DFT results

With LDA, we obtain for trigonal InGa5Al2S8 in P3m1 an average volume per atom of 21 Å³ per atom.

With PBEsol, we obtain for zinc blende CdS in F-43m (external pressure of 2 GPa) a calculated energy gap of 1.1 eV. In experiments on CdS (sphalerite, F-43m) at ambient pressure, the band gap is 2.42 eV (298 K).

Calculations on orthorhombic WTi3O8 in C222 (biaxial ε_∥ = +1.5%, (010) plane) with PW91 yield a maximum site-projected spin moment of 0.322 μ_B.

Calculations on tetragonal Sr2RuNbO6 in P4/mmm (biaxial ε_∥ = -1.5%, (001) plane) with PBE yield a lattice strain perpendicular to the (001) planes of 0.728 %.

With PBE, we obtain for WC-type ZrTe (biaxial ε_∥ = +1.5%, (0001) plane) an avg. Fermi velocity v_F of 2.860 10⁵ m/s, a strain energy E_s of 3.528 meV/atom and an average in-plane normal stress (+ tensile, − compressive) of 1.700 GPa.

Calculations on tetragonal IrO2 in P42/mnm (external pressure of 8 GPa) with PBEsol yield an average volume per atom of 10 Å³ per atom. In experiments on IrO2 (P42/mnm) at ambient pressure, the volume is 10.68 Å³/atom (diffraction).

With PBEsol, we obtain for L12 LuPt3 an average volume per atom of 16 Å³ per atom. Experimentally, it has a volume of 16.33 Å³/atom (diffraction).

Calculations on tetragonal W2SO9 in P4/mmm with PBE (remark: doubtful: the average over energy may be far from the value at the Fermi level itself, and can even change the other way) yield an electronic density of states near the Fermi level (within about 0.4 eV) of 0.297 states/eV per atom.